formula  symmetry  system  method  remark  result  measured
Fe2Co  I4/mmm  at 8 GPa  GGA-PBEsol  -  density of states within about 0.2 eV of the Fermi level 0.606 states/eV per atom; mean Fermi velocity 4.210 10⁵ m/s; spin polarisation near the Fermi level -34.42 %; largest spin moment on one atom 2.577 μB  -
NbAg  P4/nmm  -  HISS  -  volume 18 Å³ per atom  -
Ba4P2O  Cmce  +0.5% biaxial strain in the (001) plane  GGA-PBEsol  -  volume 31 Å³ per atom  -
SrPtZn  P-6m2  -  WC  -  density of states within about 0.2 eV of the Fermi level 0.381 states/eV per atom  -
half-Heusler TiIrSb  -  -2.4% uniaxial strain parallel to [110]  HSE  -  calculated smallest direct gap 2.430 eV  unstrained TiIrSb (F-43m): smallest direct gap = 2.4 eV (powder, diffuse reflectance)
HfTaN  P3m1  in the HfZrN lattice  r²SCAN  -  density of states within about 0.2 eV of the Fermi level 0.246 states/eV per atom; mean Fermi velocity 4.552 10⁵ m/s; Drude plasma energy (mean over directions) 3.199 eV; Drude plasma energy (in the basal plane) 2.940 eV; Drude plasma energy (along c) 3.664 eV; resistivity times mean free path, ρλ (mean over directions) 26.83 10⁻¹⁶ Ω m²  -
pyrite titanium dioxide  -  -  DFT-LDA  doubtful: it includes the strain energy of another functional's geometry  formation energy -3.2 eV per atom  TiO2 (phase not stated): formation enthalpy = -939.7 kJ/mol (298.15 K)
Zr2Cd3  P4/nmm  in the Zr2Au3 lattice  MS-PBEl  -  density of states within about 0.2 eV of the Fermi level 1.029 states/eV per atom  -
Co2Al3Si  Pn-3m  -  PET-OMAD-S (machine-learned potential)  -  volume 14 Å³ per atom  -
InAsS3  Cmc21  -  optB88-vdW  -  volume 22 Å³ per atom  -
BaScSe2  R-3m  -  PET-OMat-S (machine-learned potential)  -  bulk modulus 53 GPa  -
Au2Hg2Sc2TeS5  P1  -  HISS  -  calculated smallest direct gap 2.911 eV; hole mass (harmonic mean over directions) 1.408 m_e  -